PBEsol run on B2 RuAl finished: second-order elastic constant C44 = 136.9 GPa, polycrystalline Poisson's ratio ν (Hill average) = 0.277, longitudinal wave velocity of the polycrystalline aggregate = 6.821 km s⁻¹, transverse elastic wave velocity in the polycrystal = 3.789 km s⁻¹, Debye temperature ΘD from the average sound velocity = 531.8 K; vs experiment: Poisson's ratio = 0.28 (polycrystal, experimental column of Table 8)